According to TM, N replacing O (N_O) (3-fold site) in BiNa2O4Sb (space group C2) (1/16 substitution) (remark: doubtful) has a calculated max. energy gap near E_F of 0.640 eV.
According to HSEsol, Cu2K4PSb (space group Amm2) has a calculated max. energy gap near E_F of 1.782 eV and a calculated gap between the highest occupied and lowest unoccupied levels of 1.782 eV.
According to HSE06, C replacing As (C_As) in zincblende indium monoarsenide (1/16 substitution) has a calculated max. energy gap near E_F of 0.377 eV and a calculated gap between the highest occupied and lowest unoccupied levels of 0.000 eV. In experiments on undoped InAs (cubic, F-43m), the band gap is 0.36 eV (300 K).
At the HSE06 level, AlAs8Ga7 (space group P3m1) shows a calculated max. energy gap near E_F of 1.447 eV and a calculated gap between the highest occupied and lowest unoccupied levels of 1.447 eV.
According to HISS, lithium rubidium molybdate (space group Cc) has a calculated max. energy gap near E_F of 7.160 eV and a calculated gap between the highest occupied and lowest unoccupied levels of 7.160 eV.
At the LC-ωPBE level, Ge2Te2TiZr (space group P4mm) (remark: doubtful) shows a calculated max. energy gap near E_F of 3.312 eV and a calculated gap between the highest occupied and lowest unoccupied levels of 3.312 eV.
According to HSE06, Hg replacing Ga (Hg_Ga) (site 1 of 5) in AlAs3Ga5P3 (space group P3m1) (1/15 substitution) has a calculated max. energy gap near E_F of 1.118 eV and a calculated gap between the highest occupied and lowest unoccupied levels of 0.000 eV.
At the HSE06 level, neutral antisite Hg on the Cu sublattice (Hg_Cu) in Cu2HgO4 (space group I4_1/amd) (supercell size: 28 atoms) shows a calculated max. energy gap near E_F of 1.233 eV, a calculated gap between the highest occupied and lowest unoccupied levels of 1.233 eV, a M_tot per cell of 1 μ_B and a largest local magnetic moment (spin contribution) of 0.189 μ_B.
According to r²SCAN, Sc replacing Ge (Sc_Ge) in germanium(IV) selenide (space group I-42d) (1/10 substitution) has a calculated max. energy gap near E_F of 1.790 eV and a calculated gap between the highest occupied and lowest unoccupied levels of 0.000 eV. As measured, undoped GeSe2 (P21/c) has a band gap of 2.74 eV (at an unstated temperature).
According to HSE06, Ag replacing Cd (Ag_Cd) in AsCdGeP (space group Cc) (dopant: Ag, 25%) has a calculated max. energy gap near E_F of 0.860 eV and a calculated gap between the highest occupied and lowest unoccupied levels of 0.000 eV.
According to HSE06, neutral antisite Mn on the Ge sublattice (Mn_Ge) in CaGe2MnO7 (space group C2) (supercell size: 33 atoms) has a calculated max. energy gap near E_F of 2.200 eV, a calculated gap between the highest occupied and lowest unoccupied levels of 2.200 eV, a M_tot per cell of 12 μ_B and a largest local magnetic moment (spin contribution) of 2.814 μ_B.
At the HSE06 level, Fe replacing Bi (Fe_Bi) in bismuth oxyselenide (space group I4/mmm) (1/10 substitution) shows a calculated max. energy gap near E_F of 1.101 eV, a calculated gap between the highest occupied and lowest unoccupied levels of 1.101 eV, a M_tot per cell of 5 μ_B and a largest local magnetic moment (spin contribution) of 4.018 μ_B.
According to HSE03, Cd substituting for Ga (site 2 of 7) in Ga7AlP4As4 (space group R3m) (14.3% Cd) (remark: doubtful: the moment doesn't fit the electron count, so bands are partly filled on this k-mesh) has a calculated max. energy gap near E_F of 0.346 eV, a calculated gap between the highest occupied and lowest unoccupied levels of 0.000 eV, a M_tot per cell of 0.556 μ_B and a largest local magnetic moment (spin contribution) of 0.275 μ_B.
At the mBEEF level, neutral antisite Zr on the Sr sublattice (Zr_Sr) in Ag2S5Sr2Zr (space group C2/m) (supercell size: 30 atoms) (remark: doubtful) shows a calculated max. energy gap near E_F of 0.633 eV.
According to HSE06, Sb replacing Se (Sb_Se) (site 2 of 2) in Cd2Mg2Se3Te (space group C2) (1/12 substitution) (remark: doubtful) has a calculated max. energy gap near E_F of 1.220 eV, a M_tot per cell of 1 μ_B and a largest local magnetic moment (spin contribution) of 0.433 μ_B.
At the HSE06 level, N2SZr2 (space group P-3m1) shows a calculated max. energy gap near E_F of 1.446 eV and a calculated gap between the highest occupied and lowest unoccupied levels of 1.446 eV. Experiment gives N2SZr2 (P63/mmc) an optical gap of 2.9 eV (film, nanostructure, 99 nm, ellipsometry).
At the DD-RSH-CAM level, S replacing O (S_O) (site 1 of 3) in layered perovskite K2O7SrTa2 (1/14 substitution) shows a calculated max. energy gap near E_F of 3.992 eV and a calculated gap between the highest occupied and lowest unoccupied levels of 3.992 eV. Experimentally, K2O7SrTa2 (I4/mmm) has an optical gap of 3.8 eV (roughly, at an unstated temperature, by diffuse reflectance, on a powder).
According to TASK, CrITe2 (space group C2/m) has a calculated max. energy gap near E_F of 0.421 eV and a calculated gap between the highest occupied and lowest unoccupied levels of 0.421 eV.
At the TASK level, Sn substituting for Al (next to 4 As) in Ga5Al2P3As4 (space group P1) (1 in 4) shows a calculated max. energy gap near E_F of 1.722 eV and a calculated gap between the highest occupied and lowest unoccupied levels of 0.000 eV.
At the AK13 level, Co substituting for Cd in Ag2CdSiS4 (space group Pmn21) (1 in 4) shows a calculated max. energy gap near E_F of 1.347 eV and a calculated gap between the highest occupied and lowest unoccupied levels of 1.347 eV. Experiment gives undoped Ag2CdSiS4 (Pmn21) a band gap of 2.56 eV (powder, diffuse reflectance).
According to HSE06, Ca4O5Sr (space group C2/m) has a calculated max. energy gap near E_F of 5.166 eV and a calculated gap between the highest occupied and lowest unoccupied levels of 5.166 eV.
According to SG4, GeO4Sn (space group Cmmm) has a calculated max. energy gap near E_F of 0.970 eV and a calculated gap between the highest occupied and lowest unoccupied levels of 0.970 eV.
At the PBEsol level, neutral interstitial F (F_i) in As3Cs2 (space group Fmmm) (supercell size: 30 atoms) shows a calculated max. energy gap near E_F of 0.488 eV and a calculated gap between the highest occupied and lowest unoccupied levels of 0.000 eV.
At the vdW-DF3-opt2 level, As2CaGa2O7 (space group R32) shows a calculated max. energy gap near E_F of 3.904 eV and a calculated gap between the highest occupied and lowest unoccupied levels of 3.904 eV.